Compound & Space group & System & measured & Theory & Result \\
\hline
monoclinic RuAgCu₂ & P2/m & +1.2% equibiaxial strain in (001) & - & r2SCAN & lattice constant a 4.759 Å; lattice constant b 2.576 Å; lattice constant c 4.902 Å; density 10.09 g/cm³; mean distance to the nearest neighbour 2.576 Å; shortest distance from Cu to its first shell of neighbours 2.576 Å \\
monoclinic mercury(II) cyanamide & P2₁/c & - & a = 5.552 Å (diffraction by Liu et al., on the paper's own axes) & rev-vdW-DF2 & lattice constant a 5.557 Å; lattice constant b 7.032 Å; lattice constant c 6.944 Å; density 6.348 g/cm³; mean distance to the nearest neighbour 1.443 Å; β of the conventional cell 111.9 ° \\
tetragonal In₄BiS₃ & I4/mmm & - & - & r2SCAN & lattice constant a 5.877 Å; lattice constant c 11.41 Å; density 6.444 g/cm³; mean distance to the nearest neighbour 2.804 Å; shortest distance from In to its first shell of neighbours 2.695 Å; longest distance from In to its first shell of neighbours 3.008 Å \\
orthorhombic La₃Pd₄Cu₄ & Immm & ε_[100] = +0.5%, uniaxial & - & r2SCAN & lattice constant a 4.269 Å; lattice constant b 7.027 Å; lattice constant c 14.31 Å; density 8.487 g/cm³; mean distance to the nearest neighbour 2.699 Å; shortest distance from La to its first shell of neighbours 3.016 Å \\
TaPt5 & C2/m & - & - & r2SCAN & lattice constant a 8.988 Å; lattice constant b 3.898 Å; lattice constant c 5.628 Å; density 20.62 g/cm³; mean distance to the nearest neighbour 2.741 Å; β of the conventional cell 109.2 ° \\
orthorhombic Ba₂RhPdSn₄ & Amm2 & -1.5% equibiaxial strain in (100) & - & r2SCAN & lattice constant a 7.882 Å; lattice constant b 4.343 Å; lattice constant c 12.58 Å; density 7.393 g/cm³; mean distance to the nearest neighbour 2.920 Å; shortest distance from Pd to its first shell of neighbours 2.774 Å \\
Cu2ZnO4 & Fd-3m & - & - & r2SCAN & lattice constant a 8.282 Å; density 5.997 g/cm³; mean distance to the nearest neighbour 1.960 Å \\
orthorhombic strontium orthogermanate & Fddd & ε_[100] = +1.6%, uniaxial & - & r2SCAN & lattice constant a 6.693 Å; lattice constant b 10.44 Å; lattice constant c 13.02 Å; density 4.555 g/cm³; mean distance to the nearest neighbour 1.976 Å; shortest distance from O to its first shell of neighbours 1.774 Å \\